First-principles data

AM05 predicts that BaZnF4 (space group Cmc21) has a volume of 15 Å³ per atom. As measured, BaZnF4 (Cmc21) has a volume of 14.83 Å³/atom (150 K, diffraction).

r²SCAN predicts that Mn3Si (space group Fm-3m) has a volume of 11 Å³ per atom. Experiment gives it a volume of 11.67 Å³/atom (diffraction).

PBE predicts that cerussite (PbCO3) (space group Pnma) has a volume of 14 Å³ per atom. Experimentally, it has a volume of 13.50 Å³/atom (diffraction).

BEEF-vdW gives spinel ZnCr$_2$S$_4$ a volume of 18 Å³ per atom. Measurements on it find a volume of 17.78 Å³/atom (diffraction).

BEEF-vdW gives wurtzite CdSe (space group P6$_3$mc) a volume of 31 Å³ per atom. In experiments on it, the volume is 28.05 Å³/atom (diffraction).

vdW-DF-cx predicts that RbCaF3 (space group Pm-3m) has a volume of 18 Å³ per atom. When it is measured, the volume is 17.56 Å³/atom (diffraction).

r2SCANh gives ScAg$_2$ (space group I4/mmm) a volume of 19 Å³ per atom.

r2SCAN+D3 predicts that BaNiF$_4$ (space group Cmc2$_1$) has a volume of 14 Å³ per atom. In the lab, BaNiF4 (Cmc21) shows a volume of 14.59 Å³/atom (296 K, diffraction).

HSEsol gives CrC$_6$O$_6$ (space group Pnma) a volume of 18 Å³ per atom. When it is measured, the volume is 15.90 Å³/atom (diffraction).

revTPSS gives LaV$_2$Al$_{20}$ (space group Fd$\bar{3}$m) a volume of 17 Å³ per atom. Experiment gives it a volume of 16.99 Å³/atom (293 K, diffraction).

revTPSS predicts that CsCu$_2$I$_3$ (space group Cmcm) has a volume of 35 Å³ per atom. As measured, it has a volume of 34.94 Å³/atom (diffraction).

PBE predicts that Co$_3$Sn$_2$S$_2$ (space group R$\bar{3}$m) has a volume of 16 Å³ per atom. As measured, it has a volume of 15.54 Å³/atom (diffraction).

PBE+D3 gives K$_2$FeGe$_3$Se$_8$ (space group P2$_1$) (remark: D3 may have made this false) a volume of 28 Å³ per atom. As measured, it has a volume of 28.22 Å³/atom (153 K, diffraction).

r2SCAN+D3 predicts that braunite Mn$_7$SiO$_{12}$ (remark: D3 may have made this false) has a volume of 10 Å³ per atom. In the lab, it shows a volume of 10.38 Å³/atom (diffraction).

BEEF-vdW predicts that C14 ScMn$_2$ has a volume of 15 Å³ per atom.

HSE06 predicts that ZrS$_3$ (space group P2$_1$/m) has a volume of 23 Å³ per atom.

PBE0 predicts that Ag$_2$WO$_4$ (space group Pnn2) has a volume of 14 Å³ per atom.

r2SCAN+D4 predicts that ErAu (space group Pm-3m) has a volume of 22 Å³ per atom. In the lab, it shows a volume of 21.94 Å³/atom (diffraction).

MACE-MPA-0 (a learned potential that was trained on PBE), at its own relaxed structure and not DFT's gives AlB2-type ZrB$_2$ a volume of 10 Å³ per atom. In the lab, it shows a volume of 10.18 Å³/atom (diffraction).

revPBE predicts that HoRh (space group Pm$\bar{3}$m) has a volume of 20 Å³ per atom. Measurements on it find a volume of 19.44 Å³/atom (diffraction).

MACE-MPA-0 (a learned potential that was trained on PBE), at its own relaxed structure and not DFT's gives Y$_5$Sn$_3$ (space group P6$_3$/mcm) a volume of 29 Å³ per atom. Measurements on Y5Sn3 (P63/mcm) find a volume of 28.03 Å³/atom (diffraction).

RPBE predicts that Ca$_5$(BO$_3$)$_3$F (space group Cm) has a volume of 13 Å³ per atom. In the lab, Ca5(BO3)3F (Cm) shows a volume of 12.59 Å³/atom (diffraction).

vdW-DF3-opt2 gives TaCl$_3$ (space group C2/m) a volume of 23 Å³ per atom. In the lab, TaCl3 (Fd-3m) shows a volume of 41.17 Å³/atom (diffraction).

HSE06 predicts that K$_3$SmGa$_3$B$_{12}$S$_{12}$I (space group P6$_3$22) has a volume of 21 Å³ per atom. Measurements on it find a volume of 21.05 Å³/atom (293 K, diffraction).

rev-vdW-DF2 gives alpha-MgH2 (space group P42/mnm) a volume of 10 Å³ per atom. Experiment gives it a volume of 10.27 Å³/atom (diffraction).

LAK gives tetragonal CsO$_2$ a volume of 23 Å³ per atom. In experiments on it, the volume is 24.55 Å³/atom (diffraction).

revPBE+D3 predicts that eitelite Na$_2$Mg(CO$_3$)$_2$ has a volume of 11 Å³ per atom. In the lab, it shows a volume of 10.54 Å³/atom (diffraction).

rVV10 gives NbN (space group Fm-3m) a volume of 11 Å³ per atom. In experiments on it, the volume is 10.50 Å³/atom (diffraction).

vdW-DF2 predicts that RbOs$_2$O$_6$ β-pyrochlore has a volume of 15 Å³ per atom. In experiments on it, the volume is 14.37 Å³/atom (300 K, diffraction).

PET-OMATPES (a learned potential that was trained on r2SCAN), at its own relaxed structure and not DFT's predicts that C15 LaRh2 (space group Fd-3m) has a volume of 19 Å³ per atom. In the lab, LaRh2 (Fd-3m) shows a volume of 18.63 Å³/atom (diffraction).

vdW-DF3-opt2 gives Tl$_4$Nb$_2$S$_{11}$ (space group P$\bar{1}$) a volume of 25 Å³ per atom. When it is measured, the volume is 25.44 Å³/atom (diffraction).

rev-vdW-DF2 predicts that Sn$_2$P$_2$Se$_6$ (space group P2$_1$/c) has a volume of 25 Å³ per atom. In the lab, it shows a volume of 25.23 Å³/atom (diffraction).